{"formula": "orthorhombic PtSn4", "sg": "Ccce, #68", "measured": "volume 23.39 Å³/atom (diffraction)", "xc": "rSCAN", "mean atomic volume [A^3/atom]": 23.9}
{"formula": "CsCl-type YAu", "measured": "volume 22.54 Å³/atom (diffraction)", "xc": "PET-OMat-S (machine-learned potential)", "mean atomic volume [A^3/atom]": 23.4}